Calculated properties

We ran HSE06 on TiAgGe2 [P4/nmm] and found that its volume is 16.5 Å³ per atom. We ran r2SCAN+D3(BJ) on WHfS2Te2 [P-3m1] and found that its volume is 22.2 Å³ per atom. We ran LDA on D022 NbAl3 [I4/mmm] (-2% biaxial strain in the (110) plane) and found that its volume is 14.8 Å³ per atom. We ran PBEsol on lanthanum aluminum sulfide (LaAlS3) [R-3c] (-1.5% uniaxial strain along [1-100]) and found that its volume is 19.9 Å³ per atom. We ran PBEsol on the Hf-Ti-Nb-Sn compound HfTiNbSn [P4mm] and found that its volume is 18.9 Å³ per atom. When the Pt-Pd-Cu compound Pt3Pd2Cu [P-3m1] (at 6 GPa) is calculated with vdW-DF3-opt2, the volume is 14.2 Å³ per atom. When L10 CoPt (spins parallel) is calculated with LDA, the volume is 12.6 Å³ per atom. As measured, CoPt (P4/mmm) has a volume of 13.34 Å³/atom (diffraction). We ran PET-OMat-S (machine-learned potential) on the Co-Al-Sn compound CoAlSn [Pnma] and found that its volume is 16.9 Å³ per atom.